Simulation summary

- Lu6WO12 (R-3, no. 148): r2SCAN+rVV10 density 9.77 g/cm³, energy above competing phases -11 meV/atom, cohesive energy 7.30 eV/atom
- monoclinic GeAs: DFT-HSE06 theoretical least direct gap 0.95 eV, theoretical band gap with spin-orbit coupling 0.94 eV; vs observed: band gap = 0.8 eV (monoclinic layered, single crystal, 77 K, scanning tunnelling spectroscopy)
- calcite-type ScBO3, carriers: holes: HSE06 with spin-orbit coupling where it matters, at 300 K density-of-states mass of the holes in HSE06 10.51 mₑ
- SrZnBi2 (I4/mmm, no. 139), (101) surface: DFT-r2SCAN work function 3.76 eV
- Ba2ZnN2 (I4/mmm, no. 139): DFT-HSE06 theoretical band gap 1.34 eV
- Bi2O2S (I4/mmm): Meep, on r2SCAN+rVV10 with the gap of HSE06 wire-grid extinction ratio at 248 nm 39.8 dB, wire-grid transmittance at 248 nm 41 %
- cinnabar (HgS): AMSET (on r2SCAN's bands) mobility of electrons in the photodiode 25.3 cm²/(V s), mobility of holes in the photodiode 4.9 cm²/(V s)
- YTe2 (P4/nmm, no. 129): r2SCAN+rVV10 energy of formation -1.37 eV/atom
- Sc3SbSe2 (C2/c), (10-1) surface: DFT-r2SCAN surface energy 0.47 J/m2
- Pd5In3 (Pbam, no. 55), (201) surface: DFT-r2SCAN work function 4.58 eV
- Cu2MgSiTeS3 (Cm, no. 8), (111) surface: DFT-r2SCAN surface energy 0.47 J/m2
- Y5GaTe4 (I4/m, no. 87): r2SCAN+rVV10 shear modulus 38 GPa, Young's modulus 94 GPa
- Tm2Ni2Sn (P4/mbm, no. 127): r2SCAN, from the Fermi surface mean plasma frequency 4.24 eV
- Ga4Sb3As (P-43m): r2SCAN+rVV10 net moment 0.00 μB/atom
- Mg2CdWO6 (R3, no. 146): DFT-r2SCAN energy of formation -2.41 eV/atom
- wurtzite ZnO (P63mc): HSEsol net moment 0.00 μB/atom; vs observed: ZnO (P63mc): saturation moment per atom = 0.0045 μB (298 K, defect-induced magnetism, 480 nm thick film, maximum versus thickness; bulk is diamagnetic, SQUID magnetometry)
- TaGe (Pnma, no. 62), (210) surface: DFT-r2SCAN work function 4.41 eV
- Zn4V2O9 (P21): DFT-r2SCAN bulk modulus 111 GPa
- ErZn3P3 (P6_3/mmc, no. 194): DFT-HSE06 (remark: 4f levels left out) theoretical least direct gap 2.02 eV, theoretical band gap with spin-orbit coupling 0.81 eV
- FeCoSi (P-3m1, no. 164), double counting: fixed, bands: r2scan, kelvin: 600, wavelength: 5000: r2SCAN+DMFT at 600 K with a fixed double counting paramagnet's gap in DMFT's optics 0.0 eV, reflectance at 5000 nm by DMFT 80 %, absorption coefficient at 5000 nm by DMFT 22.6 per μm, weight of the conductivity under 0.5 eV by DMFT, as a share of the bands' 77 %, solar absorptance of a flat surface by DMFT 45 %, daylight transmittance of a metal's 10 nm film by DMFT 23 %
- V5Si3 (I4/mcm): DFT-r2SCAN density 5.48 g/cm³, energy above competing phases -74 meV/atom, cohesive energy 5.28 eV/atom, states at Fermi level 0.58 per eV per atom; vs observed: density = 5.27 g/cm³ (specific gravity)
- NiPdGe2 (P2_1/m, no. 11), (11-1) surface, no spin: DFT-r2SCAN work function 4.67 eV
- MgInAlS4 (P4_122, no. 91): r2SCAN+rVV10 net moment 0.00 μB/atom
- Sc2InS4 (Fd-3m): DFT-r2SCAN free path beyond which half of the heat is carried at 300 K by the Boltzmann equation in r2SCAN 33.4 nm, share of the heat-carrying phonons' scattering that is by four-phonon collisions at 300 K by the Boltzmann equation in r2SCAN 4.4 %